## theta-copper dialuminide (No. 140)
HSEsol results
isotropic shear modulus: 37.9 GPa
isotropic Young's modulus: 102 GPa
isotropic Poisson's ratio: 0.345
elastic constant C11: 206 GPa
elastic constant C12: 62.1 GPa
elastic constant C13: 58.4 GPa
experimental value: shear modulus = 41.4 GPa (4.2 K, ultrasonic pulse-echo), Young's modulus = 105 GPa (body-centred tetragonal), Poisson's ratio = 0.34

## galena (PbS) (Fm-3m)
revTPSS results
isotropic shear modulus: 30.0 GPa
isotropic Young's modulus: 76.5 GPa
isotropic Poisson's ratio: 0.276
elastic constant C11: 141 GPa
elastic constant C12: 14.9 GPa
elastic constant C13: 14.9 GPa
experimental value: shear modulus = 34.3 GPa (isotropic-solid value), Young's modulus = 70.2 GPa (300 K, from measured sound speeds, ultrasonic pulse-echo), Poisson's ratio = 0.276 (isotropic average of measured elastic constants), C11 = 124 GPa (300 K), C12 = 29.8 GPa (300 K)

## brucite (MDH)
SCAN results
isotropic shear modulus: 46.5 GPa
isotropic Young's modulus: 110 GPa
isotropic Poisson's ratio: 0.183
elastic constant C11: 179 GPa
elastic constant C12: 48.8 GPa
elastic constant C13: 14.7 GPa
experimental value: shear modulus = 33.4 GPa (Brillouin elastic constants), C11 = 156.7 GPa (brucite, trigonal, single crystal, 300 K, Brillouin scattering), C12 = 44.4 GPa (brucite (CdI2-type, trigonal), single crystal, 300 K, Brillouin spectroscopy), C13 = 12 GPa (brucite, trigonal, single crystal, 300 K, Brillouin scattering)

## PGO (No. 143)
DFT (PBEsol) results
isotropic shear modulus: 21.1 GPa
isotropic Young's modulus: 53.2 GPa
isotropic Poisson's ratio: 0.260
elastic constant C11: 65.4 GPa
elastic constant C12: 26.3 GPa
elastic constant C13: 16.8 GPa
experimental value: shear modulus = 23.91 GPa (trigonal, single crystal, 298 K, Hill average of single-crystal constants, adiabatic, resonance), Poisson's ratio = 0.248 (trigonal, single crystal, 298 K, Hill average of single-crystal constants, adiabatic, resonance), C11 = 67.8 GPa (298 K, ultrasonic pulse superposition), C12 = 25.2 GPa (298 K, ultrasonic pulse superposition), C13 = 18.9 GPa (298 K, ultrasonic)

## europous fluoride (No. 225)
AM05 results
isotropic shear modulus: 30.7 GPa
isotropic Young's modulus: 80.3 GPa
isotropic Poisson's ratio: 0.309
elastic constant C11: 115 GPa
elastic constant C12: 47.6 GPa
elastic constant C13: 47.6 GPa
experimental value: shear modulus = 30.81 GPa (fluorite, 300 K, Hill average, ultrasonic pulse), Poisson's ratio = 0.294 (fluorite, single crystal, 300 K, Hill average of single-crystal constants, ultrasonic pulse), C11 = 121.6 GPa (fluorite, single crystal, 77 K, ultrasonic), C12 = 50.1 GPa (fluorite, single crystal, 77 K, ultrasonic)

## rock-salt NbC (Fm-3m)
r2SCAN+D3 results
isotropic shear modulus: 221 GPa
isotropic Young's modulus: 539 GPa
isotropic Poisson's ratio: 0.220
elastic constant C11: 704 GPa
elastic constant C12: 128 GPa
elastic constant C13: 128 GPa
experimental value: shear modulus = 182 GPa, Young's modulus = 580 GPa, Poisson's ratio = 0.229, C11 = 620 GPa (rock salt, single crystal), C12 = 200 GPa (rock salt, single crystal)

## xenotime thulium(III) phosphate
HSEsol results
isotropic shear modulus: 77.3 GPa
isotropic Young's modulus: 201 GPa
isotropic Poisson's ratio: 0.302
elastic constant C11: 318 GPa
elastic constant C12: 36.0 GPa
elastic constant C13: 110 GPa
experimental value: Young's modulus = 162 GPa (polycrystal, 98% dense), Poisson's ratio = 0.303 (polycrystal, 98% dense)

## EuMnO3 (Pnma)
PBE+U results
isotropic shear modulus: 57.1 GPa
isotropic Young's modulus: 151 GPa
isotropic Poisson's ratio: 0.324
elastic constant C11: 172 GPa
elastic constant C12: 117 GPa
elastic constant C13: 100 GPa

## perovskite potassium trifluoromagnesate (No. 221)
PBE0 results
isotropic shear modulus: 47.6 GPa
isotropic Young's modulus: 117 GPa
isotropic Poisson's ratio: 0.232
elastic constant C11: 136 GPa
elastic constant C12: 41.7 GPa
elastic constant C13: 41.7 GPa
experimental value: shear modulus = 48.9 GPa (298 K, ultrasonic pulse superposition), Poisson's ratio = 0.234 (perovskite, single crystal, 298 K, Hill average of single-crystal constants, ultrasonic pulse), C11 = 138 GPa, C12 = 43.6 GPa

## zinc tungsten oxide (No. 13)
optB86b-vdW results
isotropic shear modulus: 53.5 GPa
isotropic Young's modulus: 144 GPa
isotropic Poisson's ratio: 0.342
elastic constant C11: 223 GPa
elastic constant C12: 107 GPa
elastic constant C13: 117 GPa

## lithium metagermanate (No. 36)
HSEsol results
isotropic shear modulus: 45.4 GPa
isotropic Young's modulus: 114 GPa
isotropic Poisson's ratio: 0.252
elastic constant C11: 138 GPa
elastic constant C12: 47.3 GPa
elastic constant C13: 50.1 GPa

## CaCu5-type lanthanum pentanickel
vdW-DF2 results
isotropic shear modulus: 43.5 GPa
isotropic Young's modulus: 116 GPa
isotropic Poisson's ratio: 0.328
elastic constant C11: 162 GPa
elastic constant C12: 93.3 GPa
elastic constant C13: 74.2 GPa
experimental value: shear modulus = 55.5 GPa (single crystal), Young's modulus = 162.8 GPa (0 K, resonant ultrasound), Poisson's ratio = 0.31 (ultrasound), C11 = 190 GPa (hexagonal), C12 = 96.9 GPa (hexagonal), C13 = 84.8 GPa (hexagonal)

## AlB2-type magnesium diboride
vdW-DF3-opt2 results
isotropic shear modulus: 121 GPa
isotropic Young's modulus: 285 GPa
isotropic Poisson's ratio: 0.184
elastic constant C11: 428 GPa
elastic constant C12: 59.1 GPa
elastic constant C13: 37.6 GPa
experimental value: shear modulus = 115.6 GPa (polycrystal, 295 K, resonant ultrasound spectroscopy), Young's modulus = 273.5 GPa (ceramic, resonant ultrasound spectroscopy), Poisson's ratio = 0.183 (ceramic, resonant ultrasound spectroscopy)

## Ti$_2$InC MAX phase
AM05 results
isotropic shear modulus: 106 GPa
isotropic Young's modulus: 254 GPa
isotropic Poisson's ratio: 0.196
elastic constant C11: 306 GPa
elastic constant C12: 72.1 GPa
elastic constant C13: 59.4 GPa

## YIG (yttrium iron garnet)
B3LYP results
isotropic shear modulus: 76.4 GPa
isotropic Young's modulus: 197 GPa
isotropic Poisson's ratio: 0.289
elastic constant C11: 256 GPa
elastic constant C12: 105 GPa
elastic constant C13: 105 GPa
experimental value: shear modulus = 78 GPa, Young's modulus = 200.6 GPa (garnet, 298 K, Hill average of single-crystal stiffnesses), Poisson's ratio = 0.294 (garnet, 293 K, Hill average of single-crystal elastic constants, ultrasonic pulse), C11 = 269 GPa (single crystal), C12 = 110.6 GPa (garnet, 298 K)

## carobbiite (potassium fluoride)
optB88-vdW results
isotropic shear modulus: 18.7 GPa
isotropic Young's modulus: 47.7 GPa
isotropic Poisson's ratio: 0.274
elastic constant C11: 79.6 GPa
elastic constant C12: 13.1 GPa
elastic constant C13: 13.1 GPa
experimental value: shear modulus = 16 GPa, Young's modulus = 41 GPa, Poisson's ratio = 0.275 (isotropic average of measured elastic constants), C11 = 64.9 GPa (single crystal, 300 K), C12 = 14.6 GPa (NaCl structure, single crystal, 298 K, adiabatic, ultrasonic)

## zirconium silicon sulfide (No. 129)
PBE+D3 results
isotropic shear modulus: 98.6 GPa
isotropic Young's modulus: 239 GPa
isotropic Poisson's ratio: 0.214
elastic constant C11: 274 GPa
elastic constant C12: 81.4 GPa
elastic constant C13: 80.8 GPa

## C15 TaV$_2$ (No. 227)
DFT (PBEsol) results
isotropic shear modulus: 36.7 GPa
isotropic Young's modulus: 104 GPa
isotropic Poisson's ratio: 0.418
elastic constant C11: 274 GPa
elastic constant C12: 181 GPa
elastic constant C13: 181 GPa
experimental value: shear modulus = 47.8 GPa (10 K, resonant ultrasound spectroscopy), Poisson's ratio = 0.375 (300 K, resonant ultrasound spectroscopy); TaV2 (alloy, Im-3m): Young's modulus = 143.8 GPa (295 K, resonant ultrasound spectroscopy)

## barium zinc fluoride (No. 36)
PBE+D3 results
isotropic shear modulus: 23.6 GPa
isotropic Young's modulus: 62.3 GPa
isotropic Poisson's ratio: 0.320
elastic constant C11: 126 GPa
elastic constant C12: 43.1 GPa
elastic constant C13: 62.2 GPa

## chalcopyrite ZnGeAs2 (I-42d)
optB88-vdW results
isotropic shear modulus: 36.9 GPa
isotropic Young's modulus: 91.9 GPa
isotropic Poisson's ratio: 0.245
elastic constant C11: 93.8 GPa
elastic constant C12: 43.2 GPa
elastic constant C13: 43.6 GPa

## reedmergnerite (NaSi$_3$BO$_8$)
r2SCAN+rVV10 results
isotropic shear modulus: 51.1 GPa
isotropic Young's modulus: 126 GPa
isotropic Poisson's ratio: 0.235
elastic constant C11: 231 GPa
elastic constant C12: 14.4 GPa
elastic constant C13: 52.7 GPa

## zircon terbium orthovanadate
RPBE results
isotropic shear modulus: 45.9 GPa
isotropic Young's modulus: 121 GPa
isotropic Poisson's ratio: 0.321
elastic constant C11: 198 GPa
elastic constant C12: 36.5 GPa
elastic constant C13: 75.3 GPa
experimental value: C11 = 240 GPa, C12 = 55 GPa

## Mn$_3$Sn (No. 194)
DFT (PBE) results
isotropic shear modulus: 54.2 GPa
isotropic Young's modulus: 140 GPa
isotropic Poisson's ratio: 0.288
elastic constant C11: 210 GPa
elastic constant C12: 77.1 GPa
elastic constant C13: 49.1 GPa
experimental value: C13 = 18.1 GPa (hexagonal kagome, antiferromagnetic, single crystal, 300 K, resonant ultrasound spectroscopy)

## B1 potassium bromide
RPBE results
isotropic shear modulus: 6.38 GPa
isotropic Young's modulus: 15.9 GPa
isotropic Poisson's ratio: 0.250
elastic constant C11: 21.9 GPa
elastic constant C12: 5.0 GPa
elastic constant C13: 5.0 GPa
experimental value: shear modulus = 7.9 GPa, Young's modulus = 27 GPa, Poisson's ratio = 0.3 (rocksalt), C11 = 34.68 GPa (cubic, single crystal, 298 K), C12 = 5.8 GPa (adiabatic)

## AlB2-type chromium diboride (No. 191)
vdW-DF-cx results
isotropic shear modulus: 194 GPa
isotropic Young's modulus: 468 GPa
isotropic Poisson's ratio: 0.206
elastic constant C11: 617 GPa
elastic constant C12: 144 GPa
elastic constant C13: 115 GPa
experimental value: shear modulus = 175 GPa (single crystal, 300 K, rectangular parallelepiped resonance), Young's modulus = 540 GPa, Poisson's ratio = 0.206 (single crystal, 300 K, rectangular parallelepiped resonance), C11 = 583.7 GPa (single crystal, 300 K, rectangular parallelepiped resonance), C12 = 117.3 GPa (single crystal, 300 K, rectangular parallelepiped resonance), C13 = 119.7 GPa (single crystal, 300 K, rectangular parallelepiped resonance)

## permingeatite (Cu$_3$SbSe$_4$)
PBE0 results
isotropic shear modulus: 26.0 GPa
isotropic Young's modulus: 68.2 GPa
isotropic Poisson's ratio: 0.310
elastic constant C11: 80.5 GPa
elastic constant C12: 49.3 GPa
elastic constant C13: 49.4 GPa
experimental value: shear modulus = 19 GPa (298 K), Young's modulus = 53 GPa (298 K), Poisson's ratio = 0.3 (polycrystal, 96.6% dense, 295 K, from measured sound velocities)

## spinel zinc thiochromite
rVV10 results
isotropic shear modulus: 39.8 GPa
isotropic Young's modulus: 104 GPa
isotropic Poisson's ratio: 0.303
elastic constant C11: 131 GPa
elastic constant C12: 66.7 GPa
elastic constant C13: 66.7 GPa

## alpha-quartz-type GaAsO4 (P3121)
B3LYP results
isotropic shear modulus: 24.4 GPa
isotropic Young's modulus: 59.0 GPa
isotropic Poisson's ratio: 0.212
elastic constant C11: 55.6 GPa
elastic constant C12: 17.5 GPa
elastic constant C13: 21.2 GPa
experimental value: C11 = 59.3 GPa (by Brillouin spectroscopy, on a single crystal), C12 = 21.1 GPa (single crystal, Brillouin spectroscopy)

## bismuth orthogermanate (No. 220)
rev-vdW-DF2 results
isotropic shear modulus: 42.6 GPa
isotropic Young's modulus: 102 GPa
isotropic Poisson's ratio: 0.199
elastic constant C11: 118 GPa
elastic constant C12: 26.1 GPa
elastic constant C13: 26.1 GPa
experimental value: C11 = 115.8 GPa (single crystal, 298 K), C12 = 27 GPa (single crystal, 298 K)

## zirconium nickel stannide half-Heusler
r2SCAN0 results
isotropic shear modulus: 88.8 GPa
isotropic Young's modulus: 220 GPa
isotropic Poisson's ratio: 0.239
elastic constant C11: 276 GPa
elastic constant C12: 73.4 GPa
elastic constant C13: 73.4 GPa
experimental value: shear modulus = 85 GPa (half-Heusler, isotropic polycrystal, printed as c44, RUS), Young's modulus = 214 GPa (half-Heusler, polycrystal, RUS), Poisson's ratio = 0.249 (half-Heusler, polycrystal, RUS)

## w-indium mononitride
PBE+D3 results
isotropic shear modulus: 52.6 GPa
isotropic Young's modulus: 139 GPa
isotropic Poisson's ratio: 0.320
elastic constant C11: 206 GPa
elastic constant C12: 100 GPa
elastic constant C13: 82.9 GPa
experimental value: C12 = 104 GPa (wurtzite, 300 K); InN (P63mc): C11 = 225 GPa (film, grazing-incidence inelastic x-ray scattering), C13 = 108 GPa (film, grazing-incidence inelastic x-ray scattering)

## rock-salt SrTe (Fm-3m)
PBE+D3 results
isotropic shear modulus: 22.2 GPa
isotropic Young's modulus: 55.2 GPa
isotropic Poisson's ratio: 0.244
elastic constant C11: 89.4 GPa
elastic constant C12: 9.2 GPa
elastic constant C13: 9.2 GPa